Calculated properties

r²SCAN+rVV10 run on Ba3Si2N2 [P21/m] finished: L* value = 61, CIE 1976 a* coordinate = 1, colour coordinate b* = -1, chroma (C*ab) = 2
r²SCAN+rVV10 run on rock-salt YSb [Fm-3m] finished: shortest Y–Sb bond length = 3.09 Å
r²SCAN run on ZnPt3Ta2 [P4/mmm] finished: L* value = 82, CIE 1976 a* coordinate = -2, colour coordinate b* = 6, chroma (C*ab) = 6
r²SCAN run on Ag5PSe4Cl2 [Amm2] finished: ΔE_hull = 0.0 meV per atom, energy of cohesion = 2.88 eV atom⁻¹, density ρ = 5.61 g cm⁻³
r²SCAN run on Zn2LaGe2 [I4/mmm] finished: interband contribution to ε2 at 3 eV = 18, interband contribution to ε2 at 5 eV = 9.4
HSE run on Cs6AuBr2Cl3 [C2/m] finished: computed Eg^dir = 4.12 eV, computed energy gap including spin-orbit interaction = 3.97 eV, computed lowest direct bandgap including spin-orbit interaction = 4.06 eV
r²SCAN+rVV10 run on CsRb2Cu3As2 [R-3m] finished: modulus of rigidity (G) = 12.7 GPa, Young's modulus = 32.9 GPa, Poisson's ratio = 0.30, density ρ = 4.94 g cm⁻³, bulk modulus under hydrostatic loading = 26.8 GPa, universal anisotropy = 1.6
r²SCAN run on Au4Pd7Ca [P-1] finished: cell volume per atom = 16.4 Å³ per atom
r²SCAN+U run on MnBiSr3O6 [P21/c] finished: magnitude of e²qQ/h at the Mn site = 8.63 MHz, highest zero-field quadrupole resonance frequency of the Mn nuclei = 2.54 MHz
r²SCAN shifted to the HSE06 gap run on SrPbF4 [P4/mmm] finished: energy at which direct absorption first reaches 1 per micrometre = 6.44 eV, computed energy difference ΔE (absorption onset minus band gap) = 0.82 eV, energy at which direct absorption first reaches 10 per micrometre = 6.55 eV, coefficient of direct absorption for 589 nm light = 0.00 per μm, maximum theoretical PV efficiency for a 0.5-micrometer-thick absorber (direct absorption only) = 0.0 %
r²SCAN+U run on BiCoSnO5 [C2/c] finished: ΔHf = -1.44 eV atom⁻¹
r²SCAN run on MnWTa2 [Pmma] finished: shortest Ta–Mn bond length = 2.61 Å, shortest Ta–W bond length = 2.73 Å
HSE run on C15H11Cl2N3O2S [P-1] finished: computed band gap Eg = 3.69 eV
r²SCAN+rVV10 run on C8H5FeNO2 [P212121] finished: a-axis hole mass mh,a = 46 m_e
r²SCAN run on Zn2IrRh [Cm] finished: spectral extent of optical hyperbolicity = 0.00 eV, ⟨ε2^inter⟩ (800–2500 nm) = 36
r²SCAN run on Ti2Ni3Cu2 [C2/m] finished: free-carrier plasma energy without interband screening = 3.37 eV, minimum principal-axis bare plasma energy ħω_p,min = 2.72 eV, lowest plasmon excitation energy = 13.03 eV, absorptance averaged over the solar spectrum in the opaque limit = 43 %, visible light transmittance of a 10 nm film = 14 %, spectral extent of optical hyperbolicity = 0.00 eV
r²SCAN shifted to the HSE06 gap run on La(CN2)Br [P21/m] finished: energy at which direct absorption first reaches 1 per micrometre = 4.73 eV, computed energy difference ΔE (absorption onset minus band gap) = 0.19 eV, energy at which direct absorption first reaches 10 per micrometre = 4.79 eV, coefficient of direct absorption for 589 nm light = 0.00 per μm, maximum theoretical PV efficiency for a 0.5-micrometer-thick absorber (direct absorption only) = 0.0 %
r²SCAN+U+rVV10 run on Fe2MgBr8 [C2/m] finished: electron effective mass along the c axis = 9.9 m_e, electron mass parallel to the b-axis = 10 m_e
r²SCAN run on Cu2YbLa3O8 [P4mm] finished: Yb spin moment magnitude (with SOC) = 0.83 μB, Cu spin moment magnitude (with SOC) = 0.48 μB
HSE run on Cr7P6O24 [P-1] finished: maximum absolute site-projected moment within Cr spheres = 3.14 μB
r²SCAN+rVV10 run on TiAgNaBr6 [P312] finished: ΔHf = -1.20 eV atom⁻¹
r²SCAN run on Ca7Pt4Sn13 [P4/m] finished: computed band gap Eg = 0.00 eV
r²SCAN+rVV10 run on CaIn2Te4 [I4/m] finished: per-atom electron population of the occupied In(5s) states = 1.1, centroid of the occupied In 5s PDOS (E_VBM = 0) = -5.45 eV, per-atom electron population of the occupied In(5p) states = 1.7, per-atom electron population of the occupied Te(5s) states = 1.8, centroid of the occupied Te 5s PDOS (E_VBM = 0) = -10.25 eV, per-atom electron population of the occupied Te(5p) states = 4.6
r²SCAN run on T-yttrium orthotantalate [I41/a] finished: cell volume per atom = 12.3 Å³ per atom [experiment: YTaO4 (P2/c): volume 12.21 Å³/atom (diffraction)]
r²SCAN run on D022 Pt3V finished: 450 nm reflectance = 64 %, 550 nm reflectance = 65 %, 633 nm reflectance = 61 %, 650 nm reflectance = 62 %
r²SCAN run on NiMg2Sc2 [I4/mmm] finished: absorption cross section per unit volume of a small sphere in water from 400 to 700 nm = 19 μm²/μm³, absorption cross section per unit volume of a small sphere in water from 700 to 1350 nm = 5.4 μm²/μm³
r²SCAN run on Ru3PtY2Ba6O18 [P3m1] finished: average Bader volume of Ba = 23.0 Å3, average Bader volume of Y = 11.6 Å3, average Bader volume of Pt = 11.9 Å3, average Bader volume of Ru = 9.8 Å3, average Bader volume of O = 13.2 Å3
r²SCAN run on Sn2InAg5 [I4/mmm] finished: bulk modulus B = 79 GPa
HSE run on Ba5Mn5O14 [Ama2] finished: computed band gap Eg = 2.88 eV
GW (G₀W₀@r²SCAN) run on Al4C2SeS [I-4] finished: computed Eg^dir = 2.72 eV, spectral weight of the quasiparticle peak at the VBM = 0.78, renormalisation factor Z at the conduction-band minimum = 0.82, computed energy gap including spin-orbit interaction = 2.69 eV, computed lowest direct bandgap including spin-orbit interaction = 2.69 eV
r²SCAN run on GaNi2Sc3 [P4/mmm] finished: ΔHf = -0.53 eV atom⁻¹
r²SCAN+rVV10 run on Cs2SeBr4 [I4/mmm] finished: me* in the ab plane = 0.50 m_e